compound, space group, case, method, remark, result, measured
AgAuSn8, C222, +2% biaxial strain in the (100) plane, r2SCAN+SOC, -, "mean in-plane stress, positive in tension 1.680 GPa", -
barium triselenide, P-42_1m, -, optB86b-vdW, -, volume 27.8 Å³ per atom, volume = 28.15 Å³/atom (diffraction)
K3TeF, Pm-3m, -, DFT-r2SCAN, -, lowest optical phonon at the zone centre (negative if imaginary) 82.49 cm⁻¹; mean lattice thermal conductivity at 300 K 1.092 W/(m K); mean lattice thermal conductivity at 300 K with a single isotope of each element 1.098 W/(m K), -
SrCa3Ge2O8, Pm, on the lattice of SrCa3Sn2O8, MACE-MPA-0 (machine-learned potential), without LO-TO splitting, highest zone-center phonon frequency 566 cm⁻¹, -